{"formula": "Ho2SnI2", "sg": "R-3m", "xc": "r2SCAN+rVV10", "density [g/cm³]": 6.81, "energy above competing phases [meV/atom]": -13}
{"formula": "MgZn2O3", "sg": "Cmc2_1", "measured": "MgZn2O3 (alloy, P63mc): band gap 3.99 eV (film, optical transmission)", "xc": "DD-r2SCANH with spin-orbit coupling", "calculated band gap [eV]": 4.74}
{"formula": "Hf3Al", "sg": "P6_3/mmc", "case": "(0001) slab", "xc": "r2SCAN meta-GGA", "work function [eV]": 4.19}
{"formula": "BaSb2S4", "sg": "P2_1/c", "xc": "the study of doping limits (r2SCAN+rVV10, against HSE06's band edges)", "n-type doping limit below the conduction-band bottom [eV]": 0.65, "p-type doping limit above the valence-band top [eV]": 0.14, "lower doping limit [eV]": 0.14}